Benchmark for CsYbS2 (P63/mmc)

### Lattice constant c
| source | value | notes |
|---|---|---|
| DFT-HSE06 | 15.99 Å | calculated |
| DFT-r2SCAN | 15.99 Å | calculated |
| lab | 15.925 Å | - |

### Lattice constant a
| source | value | notes |
|---|---|---|
| DFT-r2SCAN | 4.058 Å | calculated |
| DFT-HSE06 | 4.009 Å | calculated |
| lab | 4.022 Å | - |